{"compound": "α-MgH₂", "method": "r2SCAN", "atomic volume [Å³/atom]": 10.0, "expt.": "volume 10.27 Å³/atom (diffraction)"}